DFT results

| Compound | Symmetry | System | Theory | Remark | Result | measured |
|---|---|---|---|---|---|---|
| CoRu2Al3Ge2 | No. 2 | - | DFT-r2SCAN | - | crystallographic density D_x 7.08 g cm⁻³; E_coh 4.91 eV atom⁻¹; density of states at the Fermi level 0.134 per eV per atom | - |
| Li5OsIrSi3 | No. 160 | - | DFT-r2SCAN | - | atomic volume 13.9 Å³ per atom | - |
| IrCuB | No. 43 | - | DFT-r2SCAN | - | atomic volume 11.7 Å³ per atom | volume 11.74 Å³/atom (diffraction) |
| ScTiReC3 | No. 187 | - | DFT-r2SCAN | - | net magnetization 0.00 μB per atom | - |
| 1212-type TlBa2YCu2O7 | - | - | r2SCAN+rVV10 | - | formation energy per atom -2.13 eV atom⁻¹ | - |
| Li2SbAsTe4 | R-3m | - | r2SCAN+rVV10 | without LO-TO splitting | highest phonon wavenumber at q = 0 (without LO–TO splitting) 281 cm-1 | - |
| MgIn2Te4 (magnesium indium telluride) | No. 82 | - | G0W0 with spin-orbit coupling | - | theoretical band gap E_g 2.10 eV | - |
| Na2Te5 | No. 2 | - | r2SCAN+rVV10 | - | formation energy per atom -0.46 eV atom⁻¹ | - |
| BiHgI5 | P4/n | - | r2SCAN+rVV10 | - | hole effective mass in the heaviest direction 2.56 m0; separation ΔE between the top valence band and the next lower band at the hole band edge 0.15 eV; minimum energy separation to the next conduction band for states near the CBM 0.24 eV; minimum splitting between the top two valence bands near the VBM 0.01 eV | - |
| CaZnAsI | No. 164 | - | DFT-r2SCAN | - | m*_DOS,e 0.46 m0; minimum directional electron effective mass 0.11 m0; splitting between the lowest and next conduction bands at the conduction band minimum 1.20 eV; hole density-of-states effective mass 1.72 m0; smallest principal effective mass of holes 0.49 m0; hole effective mass in the heaviest direction 36.63 m0 | - |
| CsRbPdP2 | No. 63 | element: Rb | r2SCAN+rVV10, harmonic | - | min. optical phonon freq. at Γ (DFT-r2SCAN, neg. if imag.) 50 cm-1; largest vibrational wavenumber at the Brillouin-zone centre (r2SCAN, LO shift omitted) 504 cm-1; minimum r2SCAN phonon frequency at cell-doubling zone-boundary points (negative if imaginary) 24 cm-1; largest imaginary phonon frequency (r2SCAN, given as negative, 0 if none) 0 cm-1; highest phonon frequency calculated with r2SCAN 505 cm-1; average phonon frequency (r2SCAN) 148 cm-1 | - |
| RbAuBr4 (rubidium tetrabromoaurate) | No. 14 | - | DFT-r2SCAN | - | formation energy per atom -0.88 eV atom⁻¹ | formation enthalpy -497.5 kJ/mol (isoperibol solution calorimetry) |